DFT results

AgCo2S4 (Fd-3m) | DFT (LDA) | N(E) within ~0.4 eV of EF 0.554 states/eV per atom
CoIrAg14 (Cmmm) | DFT-r2SCAN | N(E) within ~0.4 eV of EF 0.326 states/eV per atom | spin polarization near the Fermi level -2.76 % | largest on-site spin moment 1.983 μB
Tl-2212 (Tl2Cu2CaBa2O8), at 16 GPa | DFT-PBEsol | N(E) within ~0.4 eV of EF 0.154 states/eV per atom
CrZrSi4C6 (Pmm2) | DFT-PBEsol | N(E) within ~0.4 eV of EF 0.237 states/eV per atom | spin polarization near the Fermi level 6.16 % | largest on-site spin moment 0.671 μB
Sn3NbS5Se3 (Cm) | DFT-HSE06 | N(E) within ~0.4 eV of EF 0.244 states/eV per atom
ordered FeCoPd2As1.5P0.5 (Fmm2) | r2SCAN+rVV10 | N(E) within ~0.4 eV of EF 0.743 states/eV per atom
Co3P2O8 (Cmce) | DFT-PBEsol | N(E) within ~0.4 eV of EF 0.500 states/eV per atom | spin polarization near the Fermi level -97.36 % | largest on-site spin moment 2.591 μB [experiment: Co3P2O8 (P21/c): ordered moment 3.49 μB (single crystal, for Co, 4.2 K, single-crystal neutron diffraction)]
Au2VNb3 (P-1) | r2SCAN+rVV10 | N(E) within ~0.4 eV of EF 0.670 states/eV per atom | E − E(Amm2 ordering) 2.590 meV atom⁻¹
CuFe3 (P63/mmc) | DFT (LDA) | N(E) within ~0.4 eV of EF 1.215 states/eV per atom | spin polarization near the Fermi level 29.32 % | largest on-site spin moment 1.432 μB | MAE per atom (> 0 for easy axis) -0.124 meV atom⁻¹ | Ku -1.947 MJ/m³ | orbital moment m_orb of the most strongly magnetic element 0.028 μB
Nb5Ba2O9 (P4/mmm), +2% biaxial strain in the (001) plane | WC | N(E) within ~0.4 eV of EF 0.216 states/eV per atom
NbMnBa2O6 (Fm-3m), spins ferromagnetic | DFT-PBEsol | N(E) within ~0.4 eV of EF 0.226 states/eV per atom | spin polarization near the Fermi level 51.87 % | largest on-site spin moment 3.519 μB
Pt3Pd3Fe2 (Fmmm) | DFT (LDA) | N(E) within ~0.4 eV of EF 1.138 states/eV per atom | largest on-site spin moment 3.153 μB
NbV5Ta (P-1), at 5 GPa | DFT-HSE06 | N(E) within ~0.4 eV of EF 1.125 states/eV per atom
Ag3Te6BrCl2 (P1) | HSE03 (remark: doubtful: the average over energy may be far from the value at the Fermi level itself, and can even change the other way) | N(E) within ~0.4 eV of EF 0.202 states/eV per atom
Pd9Fe7 (I4/mmm), +1% biaxial strain in the (110) plane | DFT-r2SCAN (remark: not the ground state) | N(E) within ~0.4 eV of EF 0.946 states/eV per atom | spin polarization near the Fermi level -17.42 % | largest on-site spin moment 3.442 μB | E_strain 2.193 meV atom⁻¹ | mean in-plane stress σ∥ (positive = tensile) 2.517 GPa
IrMnSrAs2 (F222), +1.6% uniaxial strain along [001] | DFT-PBEsol | N(E) within ~0.4 eV of EF 0.525 states/eV per atom | largest on-site spin moment 2.487 μB | E_strain 0.625 meV atom⁻¹ | axial stress under uniaxial loading (tensile positive) 0.726 GPa
Pd7NiB4 (Cm), -0.8% uniaxial strain along [001] | DFT-r2SCAN | N(E) within ~0.4 eV of EF 0.275 states/eV per atom | E_strain 0.505 meV atom⁻¹ | axial stress under uniaxial loading (tensile positive) -1.709 GPa
MoW2SiC4 (P3m1), P3m1 order with 20% unlike pairs | DFT (LDA) | N(E) within ~0.4 eV of EF 0.525 states/eV per atom
Ni7Pd2Fe2Mn (Pmm2), +1.5% biaxial strain in the (001) plane | DFT-PBEsol | N(E) within ~0.4 eV of EF 0.868 states/eV per atom | spin polarization near the Fermi level -41.03 % | largest on-site spin moment 3.370 μB | E_strain 3.831 meV atom⁻¹ | mean in-plane stress σ∥ (positive = tensile) 3.515 GPa
La2SbSe (Fd-3m), -1.2% biaxial strain in the (001) plane | DFT-r2SCAN | N(E) within ~0.4 eV of EF 0.431 states/eV per atom | E_strain 4.830 meV atom⁻¹ | mean in-plane stress σ∥ (positive = tensile) -2.092 GPa
Ga2Tl3Na3N6 (P-6), on the lattice of Na3In3Ga2N6 | DFT (LDA) | N(E) within ~0.4 eV of EF 0.521 states/eV per atom
Cu5Ru3Nb8 (P4mm) | DFT-PBEsol | N(E) within ~0.4 eV of EF 0.774 states/eV per atom | modulus of rigidity (Hill average) 52.95 GPa | aggregate Young's modulus Y (VRH) 146.3 GPa | C11 309.8 GPa | C12 141.8 GPa | C13 170.1 GPa
Ge6Si5C3 (Cm), at 2 GPa | BEEF-vdW | N(E) within ~0.4 eV of EF 0.060 states/eV per atom
Ni3Cd (I4/mmm), spins ferromagnetic | BEEF-vdW | N(E) within ~0.4 eV of EF 1.205 states/eV per atom | spin polarization near the Fermi level -37.04 % | largest on-site spin moment 0.353 μB